compound & space group & system & observed & method & calculated band gap [eV] \\
\hline
2H-copper(I) gallium oxide & P6$_3$/mmc & - & CuGaO2 (delafossite): optical gap 3.6 eV (direct absorption edge) & GW (G₀W₀@PBE) & 2.10 \\
Li$_4$Cu$_2$GeSb & P-4m2 & 1 + 1 superlattice & - & r2SCAN & 0.00 \\
NbSSe & - & free-standing 2D crystal, two layers, parallel, Se over Nb & - & PBE+D3(BJ) & 0.00 \\
PbZrO3 & P4mm & - & - & mBJ+SOC & 3.02 \\
KLaTiRuO6 & P4mm & 1 + 1 superlattice & - & PW91 & 0.00 \\
AgCu$_2$Au & P3m1 & - & - & PBEsol & 0.00 \\
CsSnClI2 & Pmmm & - & - & HSE06@PBE & 2.17 \\
NbS2 & - & sheet, two layers, turned 180°, S over S & - & SCAN & 0.00 \\
Mg3S2Se & P-3m1 & - & - & HSE06 & 2.86 \\
WS2 & - & sheet, two layers, turned 180°, S over W & - & HSE06 & 1.92 \\
TaNbCN & P3m1 & 4 + 4 superlattice & - & r2SCAN & 0.00 \\
anatase titanium(IV) oxide & I4$_1$/amd & - & band gap 3.2 eV (anatase) & HSE03 & 3.41 \\
HfS2 & - & sheet, two layers, turned 180°, S over S & - & HSE06@PBE & 1.97 \\
platinum(IV) selenide & - & free-standing 2D crystal, two layers, parallel, Se over Pt & - & LDA & 0.63 \\
hcp platinum & P6$_3$/mmc & - & Pt (Fm-3m): band gap 0 eV (a metal, no gap) & SCAN & 0.00 \\
In$_2$AsP & P-4m2 & - & - & mBJ & 0.82 \\